DFT results

Formula & Symmetry & Theory & Calculated band gap [eV] & experiment \\
\hline
Mo5Sn & Cmmm & r2SCAN & 0.00 & - \\
ZnInGaTe2S2 & P1 & PBE0 & 2.59 & - \\
1T-titanium diselenide & P-3m1 & PBEsol+DMFT & 0.00 & band gap = 0.08 eV (1T, normal state (1x1x1), 300 K, ARPES) \\
Pt6SnSb & Fm-3m & TPSS & 0.00 & - \\
TaV3Ge2C2 & P3m1 & HISS & 0.00 & - \\
Pd6SnPb & Fm-3m & TPSS & 0.00 & - \\
LiYI4 & P2/m & evGW@r²SCAN & 4.79 & - \\
LuInO2F2 & Pc & TASK & 3.92 & - \\